DFT results

We ran PBEsol on Y2TaNbO8 (C2) (-2.4% uniaxial strain along [100]) and found that its average volume per atom is 12.0 Å³ per atom.

When Heusler AlMn₂V is calculated with PBEsol (remark: doubtful), the average volume per atom is 11.8 Å³ per atom.

We ran PBE on anti-CdI2-type silver oxide (uniaxially strained by -2% along [112̄0]) and found that its average volume per atom is 14.6 Å³ per atom. When unstrained Ag2O (Pn-3m) is measured, the volume is 17.98 Å³/atom (diffraction).

We ran PBEsol on cubic germanium telluride (Fm3̄m, #225) and found that its average volume per atom is 25.6 Å³ per atom. As measured, it has a volume of 27.16 Å³/atom (diffraction).

We ran MACE-MPA-0 (machine-learned potential) on Ag5CuIn2 (Pmm2) and found that its average volume per atom is 18.2 Å³ per atom.

When Ge₃Si₂Sn (Imm2, #44) (uniaxially strained by -1% along [010]) is calculated with SevenNet-l3i5 (machine-learned potential), the average volume per atom is 23.9 Å³ per atom.

When TaNbC2 (P-6) is calculated with MACE-MPA-0 (machine-learned potential), the average volume per atom is 12.5 Å³ per atom.

We ran GFN1-xTB (tight binding) on GeN₄Si₂ (Cc, #9) (uniaxially strained by +0.5% along [010]) and found that its average volume per atom is 10.9 Å³ per atom.

We ran PBEsol on CoNi₃Si₄ (Pmc2₁, #26) and found that its average volume per atom is 11.8 Å³ per atom.

We ran PBE on Heusler AlRu₂Ta (Fm3̄m, #225) and found that its average volume per atom is 14.8 Å³ per atom.

When B₂Be₃O₆ (P4₂/mnm, #136) is calculated with PET-OMat-S+D3(BJ) (machine-learned potential), the average volume per atom is 7.0 Å³ per atom.

We ran PBE on Ge₉Si₆Sn (P3m1, #156) (biaxially strained by +2.4% in the (0001) plane) and found that its average volume per atom is 24.1 Å³ per atom.